Simulation summary

DFT-PBEsol predicts that the GaInO3 (0001) surface (R-3, rhombohedral) (14.1 Å thick film) has an ionization potential (IP) of 6.22 eV. DFT-PBE gives In at the Bi position (In_Bi) in a sheet of BiSbTe3 (1 of 4 replaced) a calculated energy gap between occupied and unoccupied states of 0.531 eV. DFT-PBE gives Ga2In2PSb3 (Pmm2, orthorhombic) an a of 4.400 angstrom, a b lattice parameter of 4.425 angstrom, a cell length c of 12.57 angstrom, a density of 5.194 g/cm³, a mean NN distance of 2.658 angstrom and an average nearest-neighbor distance around Sb (CN = 4) of 2.756 angstrom. Experimentally, Sb2Te3 (R-3m) has a volume of 31.97 Å³/atom (302 K, diffraction). PBE+D3(BJ) predicts that diantimony tritelluride (Pnma, orthorhombic) has an average volume per atom of 31.4 Å³ per atom. DFT-PBEsol predicts that HOZr (F-43m, cubic) (remark: doubtful) has a DOS near EF (about ±0.4 eV) of 0.695 states/eV per atom. Experimentally, bulk MgSiN2 (Pna21) has a band gap of 5.6 eV (X-ray emission and absorption). PBE0@PBE predicts that the magnesium silicon nitride (11-20) surface (P3m1, trigonal) (7.8 Å thick film) has a calculated band gap Eg of 3.71 eV. DFT-PBE gives Al2In2OS5 (C2, monoclinic) a calculated width of the largest electronic gap close to EF of 0.760 eV and a calculated energy gap between occupied and unoccupied states of 0.760 eV. SCAN gives the rutile tin(IV) oxide (001) surface (P4_2/mnm, tetragonal) (9.6 Å thick film) (remark: doubtful: it includes the strain energy of another functional's geometry) a specific surface energy of 2.17 J/m2. DFT-PBE predicts that Ge2O8SiSn (Pm, monoclinic) has a reciprocal of the direction-averaged inverse hole effective mass of 1.396 mₑ. DFT-PBEsol gives Mg3SeTe5Zn3 (P31m, trigonal) (remark: doubtful) a static k value of 9.8. DFT (LDA) predicts that Zr substituting for Ti in rock-salt TiN (Fm-3m) (1 in 16) has an a of 4.203 angstrom, a mean distance between the dopant and its 6 nearest neighbours of 2.160 angstrom and an atomic volume change ΔΩ/Ω0 of 1.962 %. DFT-PBE gives the oP10-iron tetraboride (001) surface (6.0 Å thick film) (remark: doubtful) a mean NN distance of 1.731 angstrom, a slab thickness between the outermost nuclei of 4.296 angstrom and a separation of the closest pair of atoms of 1.632 angstrom.